Computed values

Within PET-MAD-S 1.6 (machine-learned potential), tetragonal ZrHfO4 (zirconium hafnium oxide) in #115 ((001)-plane biaxial strain: +2%) is found to have a volume of 12 Å3/atom. Ta2NiS5 in Cmcm was studied in PET-OMAD-S+D3(BJ) (machine-learned potential), where its volume equals 18 Å3/atom. Within LDA, cubic Y4PTe3 in #221 is found to have a volume of 26 Å3/atom. Within GGA-PBE, tetragonal SrCaTa2O6 (strontium calcium tantalum oxide) in #121 is found to have a volume of 13 Å3/atom. Mo2SSe2Te in P3m1 (+1% biaxial strain in the (0001) plane) was studied in PBE+D3(BJ), where its volume equals 20 Å3/atom. orthorhombic ZrAlB4 (zirconium aluminum boride) in #47 ((001)-plane biaxial strain: +2%) was studied in LDA, where its volume equals 9 Å3/atom. monoclinic CaHfCu7Hg3 intermetallic in #6 was studied in MACE-MPA-0 (machine-learned potential), where its volume equals 17 Å3/atom. trigonal EuSnN2 (europium tin nitride) in #156 ((0001)-plane biaxial strain: +1.6%) was studied in MACE-MPA-0 (machine-learned potential), where its volume equals 18 Å3/atom. Within GGA-PBE, hexagonal LiBaAs (lithium barium arsenide) in #187 ((0001)-plane biaxial strain: +2.4%) is found to have a volume of 29 Å3/atom. tetragonal Mn3Fe2Ni5 intermetallic in #123 was studied in SevenNet-0 (machine-learned potential), where its volume equals 12 Å3/atom. Mg2ZnO3 in P-3m1 (-2% biaxial strain in the (0001) plane) was studied in rigid-ion Morse (force field), where its volume equals 9 Å3/atom. thortveitite-type cadmium pyrovanadate ((001)-plane biaxial strain: -3.6%) was studied in GGA-PBE, where its volume equals 14 Å3/atom. Experiment gives unstrained Cd2V2O7 (P-1) a volume of 12.79 Å³/atom (296 K, diffraction). Within GGA-PBEsol, Rb2VPAs in Immm is found to have a volume of 27 Å3/atom. trigonal ZrWS3Se in #156 ((0001)-plane biaxial strain: -1.2%) was studied in r²SCAN+D3(BJ), where its volume equals 20 Å3/atom. Within GGA-PBE, tetragonal GeBi2S2Te2 in #119 (pressurized to 8 GPa) is found to have a volume of 25 Å3/atom. Within GGA-PBEsol, BaHg2As2 in I4/mmm (+1.2% uniaxial strain along [110]) is found to have a volume of 26 Å3/atom. Sr2NbTiO6 in P4/mmm (at 6 GPa) was studied in MACE-MPA-0 (machine-learned potential), where its volume equals 13 Å3/atom. hexagonal diamond Si in P63/mmc was studied in GGA-PBE, where its volume equals 21 Å3/atom. Experiment gives Si (Fd-3m) a volume of 20.02 Å³/atom (diffraction). orthorhombic AuSbSSe in #38 (pressurized to 1 GPa) was studied in CHGNet 0.3.0 (machine-learned potential), where its volume equals 22 Å3/atom. rock salt europium monoxide (uniaxially strained by -1% along [111]) was studied in GGA-PBE, where its volume equals 16 Å3/atom. When unstrained EuO (Fm-3m) is measured, the volume is 17.01 Å³/atom (diffraction). cubic CdZnSc4O8 (cadmium zinc scandium oxide) in #216 (pressurized to 20 GPa) was studied in r²SCAN, where its volume equals 11 Å3/atom. Within GGA-PBEsol, tetragonal RuCoPd2Si8 (ruthenium cobalt palladium silicide) in #99 is found to have a volume of 15 Å3/atom. Within GGA-PBEsol, monoclinic Ni2AuCuSn4 intermetallic in #10 is found to have a volume of 18 Å3/atom. Within revPBE, Ni3AgCu2Bi2 in Pmm2 is found to have a volume of 16 Å3/atom. Be3ZnO4 in Amm2 (+1.5% uniaxial strain along [010]) was studied in GGA-PBE, where its volume equals 9 Å3/atom. Within GGA-PBE, tetragonal TiLaO2S in #123 (pressurized to 8 GPa) is found to have a volume of 15 Å3/atom. Within SevenNet-0 (machine-learned potential), orthorhombic TiNb5N6 (titanium niobium nitride) in #65 is found to have a volume of 11 Å3/atom. orthorhombic Sr2HfZrO6 (strontium hafnium zirconium oxide) in #38 (pressurized to 12 GPa) was studied in PET-OMat-S (machine-learned potential), where its volume equals 13 Å3/atom. Within MACE-MPA-0 (machine-learned potential), hexagonal TaCrAlC (tantalum chromium aluminum carbide) in #186 is found to have a volume of 13 Å3/atom. Within PET-OMat-S (machine-learned potential), Ta2NbWO8 in C2/m (-1.2% biaxial strain in the (001) plane) is found to have a volume of 12 Å3/atom. Within r²SCAN, bcc iron is found to have a volume of 12 Å3/atom. When it is measured, the volume is 11.73 Å³/atom (diffraction). MnBi2Se2Te2 in R3m (+1% biaxial strain in the (0001) plane) was studied in PBE+D3(BJ), where its volume equals 28 Å3/atom.